Calculated properties

Calculations on Sn8Ge (space group #1) with HSE06 yield a calculated band gap of 0.8 eV.
With r2SCAN, we obtain for ZrCuSiAs (space group P4/nmm) an energy of formation of -0.7 eV/atom.
With r²SCAN+rVV10, we obtain for Na4Ba3SrTi4Ta4O24 (space group #8) an energy of formation of -3.2 eV/atom.
With r2SCAN, we obtain for RbScO2 (space group #194) a net moment of 0.0 μB/atom.
With r²SCAN+U, we obtain for copper oxyselenite-II a highest vibration at Γ, without the longitudinal shift of 812 cm⁻¹, a share of the strongest infrared line in the strength of all of 18 %, a strength of the strongest infrared line of 536 km/mol per formula unit and a strength per volume of all the infrared lines of 34.69 km/mol per Å³. In the lab, Cu2O(SeO3) (cubic P2_13, P213) shows a highest zone-centre phonon of 831 cm⁻¹ (single crystal, 20 K, IR reflectance).
With r²SCAN+rVV10, we obtain for Ba3La2Ge2Se4 (space group #194) a shear modulus of 26 GPa and a Young's modulus of 67 GPa.
Calculations on LiCuAl7O14H5 (space group R3m) with r2SCAN (remark: without LO-TO splitting) yield a top optical phonon of 2042 cm-1.
With r²SCAN+U+rVV10, we obtain for NaTi2BrCl8 (space group #4) a lattice thermal conductivity along a at 300 K by the Boltzmann equation in r2SCAN+U of 0.47 W/(m K), a lattice thermal conductivity along b at 300 K by the Boltzmann equation in r2SCAN+U of 0.67 W/(m K), a lattice thermal conductivity along c at 300 K by the Boltzmann equation in r2SCAN+U of 0.42 W/(m K), a share of the heat-carrying phonons' scattering that is by four-phonon collisions at 300 K by the Boltzmann equation in r2SCAN+U of 22.0 %, a free path beyond which half of the heat is carried at 300 K by the Boltzmann equation in r2SCAN+U of 5.4 nm and a mean lattice thermal conductivity with one isotope of each element at 300 K by the Boltzmann equation in r2SCAN+U of 0.53 W/(m K).
Calculations on PtAsP (space group P213) with HSE06 yield a calculated least direct gap of 1.79 eV.
With r2SCAN, we obtain for the (100) surface of Cu2AuVSe4 (space group P-42c) a surface energy of 0.4 J/m2.
With r²SCAN+rVV10, we obtain for Cd2ZnAsI3 (space group #6) a lattice thermal conductivity along a at 300 K by the Boltzmann equation in r2SCAN of 0.68 W/(m K), a lattice thermal conductivity along b at 300 K by the Boltzmann equation in r2SCAN of 0.79 W/(m K), a lattice thermal conductivity along c at 300 K by the Boltzmann equation in r2SCAN of 0.39 W/(m K), a free path beyond which half of the heat is carried at 300 K by the Boltzmann equation in r2SCAN of 13.4 nm, a mean lattice thermal conductivity with one isotope of each element at 300 K by the Boltzmann equation in r2SCAN of 0.62 W/(m K) and a share of the heat-carrying phonons' scattering that is by four-phonon collisions at 300 K by the Boltzmann equation in r2SCAN of 30.1 %.
With r2SCAN, we obtain for MgGeP2 (space group I-42d) an electronic permittivity by r2SCAN of 8.38.
Calculations on CaZr3S6 (space group #12) with r²SCAN+rVV10 yield a volume of 23 Å³/atom.
With HSE06, we obtain for rubidium disilicate (space group #215) a calculated band gap of 6.2 eV.
With G₀W₀@HSE06 with spin-orbit coupling, we obtain for SbF2 (space group P-3) (start: HSE06) a margin of the class by G0W0 of 0.44 eV.
With r²SCAN+rVV10, we obtain for Mn2MoGe (space group I4/mmm) a density of 8.21 g/cm³, an energy above competing phases of 108 meV/atom, a cohesive energy of 4.31 eV/atom and a states at Fermi level of 0.50 per eV per atom.